Computed values

We ran PET-OMAD-S (machine-learned potential) on CuAu-ordered Ga0.5Al0.5N (strained +3.38% in shear between [100] and [001]) and found that its softest optical mode frequency at q = 0 (negative if unstable) is 242.7 1/cm, its mean phonon thermal conductivity κph at a temperature of 300 K is 124.6 W/m·K, its lattice contribution to the thermal conductivity normal to the c axis at 300 K is 134.9 W/m·K, its κL along the c axis at 300 K is 103.9 W/m·K and its mean κ_lat of the monoisotopic crystal at T = 300 K is 132.7 W/m·K.

When Ir2PdSi2 (space group P4/mbm) (cell parameters taken from Co2PdSi2) is calculated with DFT-HSE06, the N(E) within ~0.2 eV of EF is 0.218 states/eV per atom.

When YInV2O8 (space group I-4) is calculated with DFT-PBEsol, the static relative permittivity is 19.

We ran r2SCAN+D4 on CsCuClBr (space group Cmcm) and found that its static relative permittivity is 6.

When Cu2InGaTe4 (space group I-42m) is calculated with r2SCAN+D3(BJ)-ATM+SOC, the atomic volume is 28 Å³ per atom.

When Mg2BiN (space group R-3m) is calculated with DFT-HSE06, the compression modulus is 79 GPa.

When PbF4 (I4/mmm) is measured, the volume is 14.48 Å³/atom (diffraction). When PbF4 (space group I4/mmm) is calculated with DFT (LDA), the atomic volume is 13 Å³ per atom.

We ran DFT-HSE06 on NaYAs2O7 (space group C2) (+1% uniaxial strain along [100]) and found that its theoretical E_gap is 5.7 eV.

We ran DFT-PBEsol on Mg2NiIr (space group Fm-3m) and found that its atomic volume is 14 Å³ per atom.

We ran DFT-HSE06 on Nb2WAl3 (space group R-3m) and found that its ΔEf is -0.2 eV/atom.

We ran DFT-r2SCAN on HfIrPtNi (space group Pmmm) and found that its ΔEf is -0.8 eV/atom.

In experiments on AgAlS2 (P3m1), the volume is 18.14 Å³/atom (diffraction). We ran MACE-MPA-0+D3(BJ) (machine-learned potential) on AgAlS2 (space group P-4m2) and found that its atomic volume is 21 Å³ per atom.

We ran PET-OMAD-S (machine-learned potential) on WRuRhPt (space group Pmmm) and found that its compression modulus is 304 GPa.

We ran DFT-PBEsol on V2Sn (space group I4/mmm) (at 3 GPa) (remark: without LO-TO splitting) and found that its ω_max(Γ) is 279 1/cm.

When BaPtCdSn2 (space group Imm2) is calculated with MACE-MPA-0 (machine-learned potential), the softest optical mode frequency at q = 0 (negative if unstable) is 41.31 1/cm.

When Sc2AlN3 (space group Pmmn) is calculated with LMBJ, the theoretical E_gap is 1.4 eV.